First-principles data

According to DFT (r2SCAN), the Ni-Cu-In compound Ni5Cu3In4 [#156] has a V/N of 13.9 Å^3/atom.

At the DFT (r2SCAN) level, the silver bismuth selenide Ag3BiSe4 [#121] (-2.4% biaxial strain in the (001) plane) shows a V/N of 28.0 Å^3/atom.

At the r2SCAN+rVV10 level, the Co-Ni-Ga compound CoNi2Ga [#123] shows a V/N of 11.2 Å^3/atom.

At the PET-OMat-S (machine-learned potential) level, the Ti-Co-Al compound TiCo4Al3 [#123] shows a V/N of 12.0 Å^3/atom.

According to DFT-PBEsol, TiCuSiP [#129] has a V/N of 13.3 Å^3/atom.

According to DFT-PBEsol, Pd2Si5GeP4 [#1] (-3% uniaxial strain along [010]) has a V/N of 16.9 Å^3/atom.

According to PET-OMat-S (machine-learned potential), D03 Fe3Si has a V/N of 10.9 Å^3/atom. As measured, it has a volume of 11.34 Å³/atom (diffraction).

At the HSE03 level, the titanium tantalum carbide Ti2TaC [#194] (at 5 GPa) shows a V/N of 13.8 Å^3/atom.